ZnGePSb (I212121) by HSE (remark: doubtful: the step to a band edge, which was taken from another method's bands, may not hold here) → calculated smallest direct gap 0.775 eV
Al2 P1 Sb1 (R3m, no. 160), at p = 2 GPa by HSEsol → calculated smallest direct gap 1.120 eV
Li3 N1 O4 (Pnma, no. 62) by DFT-LDA → calculated smallest direct gap 5.294 eV
Ge2 Si1 (C2/m, no. 12), +1% (001) biaxial strain by GGA-PBE → calculated smallest direct gap 0.803 eV
S8 Sn3 Zr1 (R-3m, no. 166) by HSE06@PBE → calculated smallest direct gap 1.596 eV
InGa3Al2N6 (Cm), +1.5% biaxial strain in the (001) plane by GGA-PBE → calculated smallest direct gap 1.578 eV
hexagonal GeSb2Te4 (R-3m) by HSE (remark: doubtful: the step to a band edge, which was taken from another method's bands, may not hold here) → calculated smallest direct gap 0.556 eV
Al5 In1 N6 (P31m, no. 157), +3% (0001) biaxial strain by GGA-PBE → calculated smallest direct gap 2.471 eV
AsSbSeTe2, sheet by HSE → calculated smallest direct gap 0.935 eV
C3 Pb1 Si2 (P63mc, no. 186) by HSE06@PBE → calculated smallest direct gap 2.032 eV
Al1 B1 In2 N4 (I-4, no. 82), +2% (001) biaxial strain by HSE → calculated smallest direct gap 2.420 eV
ScSbSe2Te (R3m), +0.75% uniaxial strain along [1-100] by HSEsol → calculated smallest direct gap 0.724 eV
AlGa3O6 (Cm), +2% biaxial strain in the (010) plane by TPSS → calculated smallest direct gap 2.653 eV; vs lab value: Al0.5Ga1.5O3 (alloy, monoclinic beta, C2/m): band gap 5.15 eV (film, XPS energy loss onset)
Cd2 S2 Se1 Zn1 (P3m1, no. 156) by DFT-LDA → calculated smallest direct gap 0.537 eV
digallium pentatelluride (Ga2Te5) (I4/m, no. 87) by DFT-LDA → calculated smallest direct gap 0.740 eV; vs lab value: Ga2Te5 (I4/m): smallest direct gap 1.36 eV (film, optical absorption corrected for scattering)
Al1 Ga1 O3 (R3c, no. 161), at p = 10 GPa by GW (G0W0 from PBE) → calculated smallest direct gap 6.807 eV; vs lab value: Al1 Ga1 O3 (alloy, R-3c): band gap 6.45 eV (film, XPS energy-loss onset)